Simulation summary

wurtzite InP, [11-20]–[0001] shear strain: +4.5%
functional: DFT (PBEsol)
remark: without LO-TO splitting
highest zone-center phonon frequency: 328 cm⁻¹
experiment: unstrained InP (zinc blende, F-43m): highest zone-centre phonon = 305 cm⁻¹ (single crystal, 300 K, Raman scattering)

Cs2MgI3Cl (Immm)
functional: PET-MAD-S 1.6 (machine-learned potential)
formation energy: -1.8 eV per atom

YbAgSb (F-43m)
functional: PET-OMat-S (machine-learned potential)
highest zone-centre vibration of the computed cell: 148.7 cm⁻¹

MgScCu2 (Fm-3m), -2% biaxial strain in the (111) plane
functional: SevenNet-l3i5 (machine-learned potential)
energy relative to the unstrained cell: 5.752 meV/atom
mean in-plane stress, positive in tension: -2.911 GPa

Nb2Se5 (C2/c)
functional: PBEsol+DMFT
largest lasting moment of a d shell in the paramagnet: 0.064 μB
largest instantaneous moment of a d shell: 1.699 μB
mass enhancement of the quasiparticles: 1.090

WCo (Pmma), -0.75% biaxial strain in the (001) plane
functional: r2SCAN meta-GGA
longest distance from W to its first shell of neighbours: 2.718 Å
strain normal to the (001) plane: 0.584 %

ordered Mg0.5Zn0.5Se (Cm)
functional: HSE06 hybrid DFT
transverse speed of sound in a polycrystal: 2.303 km/s
elastic Debye temperature: 263.6 K

In2Al4N3As3 (P3m1)
functional: MACE-MPA-0 (machine-learned potential)
remark: without LO-TO splitting
highest zone-center phonon frequency: 661 cm⁻¹

C4N6 (Cmce), at p = 4 GPa
functional: HSE06+D3(BJ)
computed smallest direct gap: 2.766 eV

ordered Mo0.125W0.875 (P4/mmm)
functional: PET-OMAD-S (machine-learned potential)
volume: 16 Å³ per atom

BaYZn (P4/mmm)
functional: DFT (PBEsol)
density of states within about 0.2 eV of the Fermi level: 1.156 states/eV per atom
shear modulus (Hill average): 19.20 GPa
Young's modulus (Hill average): 47.39 GPa
elastic constant C11: 55.37 GPa
elastic constant C12: 14.57 GPa
elastic constant C13: 20.27 GPa

AlCo2Ga (Fm-3m)
functional: WC
density of states within about 0.2 eV of the Fermi level: 0.589 states/eV per atom
mean Fermi velocity: 2.762 10⁵ m/s

MgScCu4 (F-43m), ε_[111] = -2%, uniaxial
functional: DFT (PBEsol)
remark: without LO-TO splitting
highest zone-center phonon frequency: 318 cm⁻¹

Ag2ZnGeTe4 (I-4), [100]–[001] shear strain: +1.2%
functional: DFT (PBEsol)
lowest optical phonon at the zone centre (negative if imaginary): 28.52 cm⁻¹

NaPtPS4 (I4/mcm), at p = 1 GPa
functional: B1WC
computed smallest direct gap: 2.798 eV

HfSeH2 (R3m), under biaxial strain of -1.5% in the (0001) plane
functional: MACE-MPA-0 (machine-learned potential)
energy relative to the unstrained cell: 3.996 meV/atom
mean in-plane stress, positive in tension: -3.620 GPa